First-principles data

| Compound | Space group | Theory | ΔE<sub>f</sub> [eV atom⁻¹] | lab value |
|---|---|---|---|---|
| Fe2Ni3Al | C2/m | r2SCAN | -0.26 | - |
| ZrGeO<sub>3</sub> | P2<sub>1</sub>/c | r2SCAN | -2.74 | - |
| SnZnF<sub>4</sub> | C2/c | r2SCAN | -2.48 | - |
| IrPt | C2/m | r2SCAN | 0.02 | - |
| Pb<sub>5</sub>Hg<sub>7</sub>Ag<sub>2</sub>Nb<sub>2</sub>S<sub>4</sub> | Pm | r2SCAN | -0.39 | - |
| MoTe2 | P21/m | r2SCAN+rVV10 | -0.29 | formation enthalpy -84 kJ/mol (powder, 298.15 K, quoted from O'Hare and Hope) |
| Zn3In3N4 | R3m | r2SCAN | 0.00 | - |
| GaMgIO<sub>6</sub> | P321 | r2SCAN | -1.46 | - |